{"formula": "Mo2InCuO8", "sg": "C2/m, no. 12", "xc": "the study of doping limits (r2SCAN, against HSE06's band edges)", "p-type pinning level E_pin − E_VBM [eV]": 0.05, "n-type Fermi-level limit below EC [eV]": 1.63}
{"formula": "Ba2BiAlO6", "sg": "Fm-3m", "case": "(311) surface", "xc": "r2SCAN+rVV10", "ionization potential [eV]": 4.46}
{"formula": "CuSiAsS", "sg": "Pmn21, no. 31", "xc": "HSE06 hybrid DFT", "theoretical E_gap [eV]": 1.33}
{"formula": "(11-20)-oriented PdMnTeO6 surface", "sg": "P312, no. 149", "case": "on: cation", "xc": "r2SCAN+U", "remark": "with the H2O split", "energy of adsorption of H2O at a metal or metalloid ion site [eV]": -1.93, "E_ads(H2O) − E_ads(NH3) on a metal or metalloid ion [eV]": -0.28}
{"formula": "LaAsN2", "sg": "P21/c, no. 14", "xc": "r2SCAN meta-GGA", "bulk modulus K [GPa]": 97}
{"formula": "HgLi2SiSe4", "sg": "P21, no. 4", "xc": "r2SCAN+rVV10", "atomic volume [Å³/atom]": 24.0}
{"formula": "HfSe3", "sg": "P21/m, no. 11", "xc": "HSE06 hybrid DFT", "theoretical E_gap [eV]": 0.95, "lab value": "band gap = 1.02 eV"}
{"formula": "Zn16Mg15NaHTe31", "sg": "Cm, no. 8", "xc": "HSEsol", "atomic volume [Å³/atom]": 30.4}
{"formula": "Mg3CaSi4O12", "sg": "P2/c, no. 13", "xc": "r2SCAN meta-GGA", "crystal density [g/cm³]": 3.19, "E_compound − E_competing phases [meV per atom]": 15, "atomization energy per atom [eV/atom]": 6.12}
{"formula": "SrZn2As2O8", "sg": "P21/c, no. 14", "xc": "r2SCAN meta-GGA", "atomic volume [Å³/atom]": 14.9, "lab value": "volume = 14.89 Å³/atom (diffraction)"}
{"formula": "TaTi3FeO10", "sg": "Imma, no. 74", "xc": "HSE06 hybrid DFT", "net spin moment [Bohr magnetons per atom]": 0.00}
{"formula": "PtGeSb", "sg": "P213, no. 198", "xc": "r2SCAN meta-GGA", "crystal density [g/cm³]": 10.43, "E_compound − E_competing phases [meV per atom]": 115, "atomization energy per atom [eV/atom]": 4.39, "DOS(EF) [per eV per atom]": 0.61}
{"formula": "(12-32)-oriented Co3MnTaSc surface", "sg": "R3m, no. 160", "xc": "r2SCAN meta-GGA", "E_surf [J m-2]": 2.36}
{"formula": "cubic MoF6", "sg": "Im-3m", "xc": "HSE06 hybrid DFT", "theoretical E_gap [eV]": 5.95}
{"formula": "MgCa3Ba4Na2B6N12", "sg": "Cm, no. 8", "xc": "r2SCAN meta-GGA", "atomic volume [Å³/atom]": 15.2}
{"formula": "(100)-oriented Cu2Mg3 surface", "sg": "P4132, no. 213", "xc": "r2SCAN meta-GGA", "E_surf [J m-2]": 1.10}
{"formula": "ZrHfBr8", "sg": "P2, no. 3", "case": "point defect Se_{Br}", "xc": "the study of a defect (r2SCAN+rVV10, along one configuration coordinate)", "width of the acceptor-related luminescence band at room temperature [eV]": 0.51, "defect electron-phonon coupling strength (Huang-Rhys S)": 40.8}
{"formula": "CsLuHf2O6", "sg": "P-31m", "xc": "r2SCAN meta-GGA", "bulk modulus K [GPa]": 53}
{"formula": "MoO3", "sg": "P4/nmm, no. 129", "xc": "r2SCAN meta-GGA", "crystal density [g/cm³]": 4.20, "atomization energy per atom [eV/atom]": 5.58, "lab value": "MoO3 (Pnma): density = 4.7 g/cm³ (given as relative density); MoO3 (rhombic, Pnma): cohesive energy = 5.5367 eV per atom (0 K)"}
{"formula": "FeMn5N2", "sg": "Cmmm, no. 65", "xc": "r2SCAN meta-GGA", "bulk modulus K [GPa]": 122}
{"formula": "MgAl2O4", "sg": "Cm", "xc": "r2SCAN meta-GGA", "flatness of the Wulff polyhedron": 1}
{"formula": "Cs2NiO4", "sg": "Pnma", "case": "element: O, face: (0 1 0)", "xc": "r2SCAN meta-GGA", "energy to create one oxygen vacancy on a crystal facet [eV]": -0.46}
{"formula": "Mo3ZrN3", "sg": "P4mm, no. 99", "xc": "r2SCAN meta-GGA", "theoretical E_gap [eV]": 0.00}
{"formula": "AgRbSiTe3", "sg": "C2/m, no. 12", "xc": "r2SCAN+rVV10", "E_f [eV/atom]": -0.41}